Q: What does r2SCAN meta-GGA give for Cd5Se3Te2 [R3m] (-0.75% uniaxial strain along [0001]) (remark: without LO-TO splitting)?
A: The maximum zone-center phonon frequency (no LO-TO splitting) is 195 cm^-1.

Task: estimate the PET-OMat-S (machine-learned potential) result for ReCsCl₆ [R3̄, no. 148].
Answer: incompressibility 6 GPa

Q: What does PET-MAD-S 1.6 (machine-learned potential) give for ZrBa₂Li₂S₅ [C2/m, no. 12] ((001) plane strained biaxially by +1%)?
A: The strain energy per atom is 1.360 meV per atom and the mean in-plane normal stress in the tension-positive convention is 0.917 GPa.

Q: What does r²SCAN+D3(BJ) give for ZrHgCu₂Se₂Te₂ [Fmm2, no. 42] ((100) plane strained biaxially by +1%)?
A: The volume is 27.0 Å³/atom.

Task: estimate the DFT-LDA result for NaBa2CsCl6 [R3].
Answer: mean clamped-ion dielectric constant 2.592, long-wavelength index of refraction (isotropic average) 1.610 and extraordinary minus ordinary refractive index -0.011

Q: What does r2SCAN meta-GGA give for hafnium(IV) oxide [P4₂/nmc, no. 137]?
A: The volume is 10.9 Å³/atom.
Experiment gives HfO2 (P21/c) a volume of 11.53 Å³/atom (diffraction).

Q: What does SOGGA11 give for GaV₆Sb [Pm3̄, no. 200]?
A: The electronic DOS in a window of about ±0.2 eV centered on the Fermi energy is 1.671 states/eV per atom.

Q: What does PBEsol+DMFT give for chromium tetraboride [Immm, no. 71] (-1.6% strain applied along the [100] axis)?
A: The maximum long-time d-shell magnetic moment in the paramagnetic phase is 0.000 Bohr magnetons, the maximum equal-time d-shell moment is 1.775 Bohr magnetons and the QP mass enhancement is 1.109.